Calculated properties

* orthorhombic perovskite NdScO3: HSE06 formation energy per atom -3.6 eV per atom
* L21 Cu2MnIn: BLYP volume 16 A^3/atom; vs measured: volume 15.02 Å³/atom (diffraction)
* D024 ZrPd3 (space group P63/mmc): r2SCAN0 a-axis lattice constant 5.613 angstrom, lattice parameter c 9.229 angstrom; vs measured: a = 5.612, c = 9.232 Å (D0_24)
* cesium manganese bromide CsMnBr3 (space group #194): r2SCAN+D4 formation energy per atom -1.6 eV per atom